Cu<sub>2</sub>Ge (P4/nmm) was studied in PBEsol, where its volume per atom equals 13.5 Å^3/atom. Fe<sub>6</sub>Co<sub>6</sub>NiPd (Amm2) was studied in EAM (force field), where its volume per atom equals 11.6 Å^3/atom. WPt<sub>8</sub> (I4/mmm) was studied in EAM (force field), where its volume per atom equals 15.3 Å^3/atom. ordered Hf<sub>0.25</sub>Zr<sub>0.5</sub>Ti<sub>0.25</sub>S<sub>2</sub> (Pm) was studied in PET-MAD-S 1.6+D3(BJ) (machine-learned potential), where its volume per atom equals 21.7 Å^3/atom. cubic titanium disulphide was studied in LDA, where its volume per atom equals 17.8 Å^3/atom. In the lab, TiS2 (C2/m) shows a volume of 39.12 Å³/atom (diffraction). Within r2SCAN, BaSr<sub>2</sub>Au<sub>3</sub>O<sub>6</sub> (C2/m) is found to have a volume per atom of 20.9 Å^3/atom. Within SevenNet-0 (machine-learned potential), SrS<sub>2</sub>O (Aea2) is found to have a volume per atom of 23.8 Å^3/atom. Within PBEsol, Au<sub>2</sub>MgGeS<sub>3</sub>Se (Cm) is found to have a volume per atom of 22.0 Å^3/atom. KLi2Sb (Pmmn) was studied in LDA, where its volume per atom equals 25.2 Å^3/atom. Within r2SCAN, VWO5 (P1) is found to have a volume per atom of 12.9 Å^3/atom. ordered K<sub>0.5</sub>Na<sub>0.25</sub>Li<sub>0.25</sub>AgI<sub>2</sub> (P222) was studied in r2SCAN+rVV10, where its volume per atom equals 35.3 Å^3/atom. Within r2SCAN, ordered Sn<sub>0.5</sub>Si<sub>0.5</sub>N (Ima2) is found to have a volume per atom of 12.6 Å^3/atom. Sr<sub>4</sub>PbS<sub>5</sub> (I4/m) was studied in PET-OMat-S (machine-learned potential), where its volume per atom equals 27.7 Å^3/atom. Within MACE-MPA-0 (machine-learned potential), W<sub>4</sub>Ir<sub>3</sub>RhNi<sub>16</sub> (P-43m) is found to have a volume per atom of 12.0 Å^3/atom. Within MACE-MPA-0 (machine-learned potential), Pd<sub>5</sub>Se<sub>2</sub> (C2/c) is found to have a volume per atom of 16.7 Å^3/atom. Within r2SCAN, MnNiSn<sub>4</sub> (I422) is found to have a volume per atom of 19.9 Å^3/atom. Within WC, LiCu<sub>2</sub>TaSe<sub>3</sub>S (Cm) is found to have a volume per atom of 24.2 Å^3/atom. Within PBEsol, PbSnSe<sub>3</sub> (C2) is found to have a volume per atom of 30.5 Å^3/atom. Within r2SCAN, Na<sub>2</sub>LaYTeS<sub>3</sub> (Pm) is found to have a volume per atom of 26.4 Å^3/atom. Within r2SCAN, antifluorite dipotassium hexabromorhenate (remark: not the ground state) is found to have a volume per atom of 31.6 Å^3/atom. In the lab, it shows a volume of 31.65 Å³/atom (diffraction). KLiSe (P4/nmm) was studied in vdW-DF2, where its volume per atom equals 25.7 Å^3/atom. When it is measured, the volume is 24.62 Å³/atom (diffraction). rock-salt LaAs (Fm-3m) was studied in MACE-MPA-0 (machine-learned potential), where its volume per atom equals 29.8 Å^3/atom. As measured, it has a volume of 29.09 Å³/atom (diffraction). K<sub>4</sub>CuAgSbBi (Cm) was studied in r2SCAN, where its volume per atom equals 34.1 Å^3/atom. Fe<sub>3</sub>AlGe (R-3m) was studied in MACE-MPA-0 (machine-learned potential), where its volume per atom equals 13.3 Å^3/atom.